Computed values

Q: What does PBE+SOC give for Rh (Fm-3m) (at 10 GPa)?
A: The volume per atom is 13.6 Å³ per atom.
In experiments on Rh (Fm-3m) at ambient pressure, the volume is 13.75 Å³/atom (diffraction).

Q: What does r2SCAN meta-GGA give for YSc2In3N6 (Cm) (remark: doubtful: it includes the strain energy of another functional's geometry)?
A: The E$_f$ is -1.02 eV/atom.

Task: estimate the rev-vdW-DF2 result for GeBi2Sb2Te7 (P3m1) (-2.4% biaxial strain in the (0001) plane, other dimensions held).
Answer: energy relative to the unstrained structure 11.69 meV per atom and ⟨σ$_∥$⟩ (tension positive) -2.527 GPa

Q: What does DFT-LDA give for rhombohedral In$_2$SeS (R3m)?
A: The electron band mass is 0.08 mₑ.

Task: estimate the PBE+D3(BJ) result for trigonal W$_2$S$_3$Se (P3m1).
Answer: reciprocal of the direction-averaged inverse hole effective mass 0.678 mₑ

Q: What does PBEsol+D3(BJ) give for orthorhombic BaSrPb$_2$O$_6$ (barium strontium lead oxide) (Pmma) (Pmma ordered phase, 33% dissimilar pairs) (remark: doubtful: it includes the strain energy of another functional's geometry)?
A: The E$_f$ is -1.87 eV/atom.

Task: estimate the DFT (PBEsol) result for tetragonal AlVAs$_2$Br$_2$ (I$\bar{4}$m2) (under biaxial strain of +3% in the (001) plane) (remark: doubtful).
Answer: density of states within about 0.2 eV of the Fermi energy 1.089 states/eV per atom, energy relative to the unstrained structure 17.61 meV per atom and ⟨σ$_∥$⟩ (tension positive) 3.807 GPa

Task: estimate the DFT (PBE) result for Sn2GeSi3N8 (Pm) (-1.2% uniaxial strain along [001]).
Answer: energy relative to the unstrained structure 1.097 meV per atom and tension-positive uniaxial stress -1.968 GPa